DFT results

We ran r2SCAN meta-GGA on KAgPbF6 (R3) and found that its volume is 18.6 Å³ per atom.
When CaCs₂GeBr₆ (Fm3̄m) is calculated with r2SCAN meta-GGA, the volume is 36.0 Å³ per atom.
When Al₃NaP₂S₂ (P4̄m2) is calculated with r2SCAN meta-GGA, the volume is 21.9 Å³ per atom.
We ran r2SCAN meta-GGA on BiPtEu (P6₃mc) and found that its volume is 25.5 Å³ per atom.
When NaSbSe₂ (P2₁/c) is calculated with r2SCAN meta-GGA, the volume is 28.2 Å³ per atom.
We ran HSE06 hybrid DFT on monoclinic dysprosium oxide (C2/m) and found that its volume is 13.7 Å³ per atom. When Dy2O3 (Ia-3) is measured, the volume is 15.01 Å³/atom (diffraction).
When proustite (silver thioarsenite) is calculated with r2SCAN meta-GGA, the volume is 21.7 Å³ per atom. Experiment gives it a volume of 20.83 Å³/atom (35 K, diffraction).
When Mn₂ThC (P4/nmm) is calculated with r²SCAN+rVV10, the volume is 17.0 Å³ per atom.
We ran DFT (PBE) on Cu₂BiLaS₄ (P2₁) and found that its volume is 21.1 Å³ per atom.
We ran r2SCAN meta-GGA on Rh₂Sr₃O₅Cl₂ (I4/mmm) and found that its volume is 16.0 Å³ per atom.
We ran DFT (PBE) on ilmenite-type cadmium titanate and found that its volume is 12.2 Å³ per atom. When it is measured, the volume is 11.85 Å³/atom (diffraction).
When CrScRb₂F₆ (Fm3̄m) is calculated with r²SCAN+U, the volume is 16.5 Å³ per atom.
We ran r2SCAN meta-GGA on Ag₂MgLa (R3̄m) and found that its volume is 24.0 Å³ per atom.
When Cu2VO4 (I41/amd) is calculated with r2SCAN meta-GGA, the volume is 11.2 Å³ per atom.
We ran r²SCAN+rVV10 on Fe₂CdS₄ (I4̄) and found that its volume is 21.9 Å³ per atom.
We ran r²SCANh on W₂BiLiO₈ (P2/c) and found that its volume is 12.6 Å³ per atom.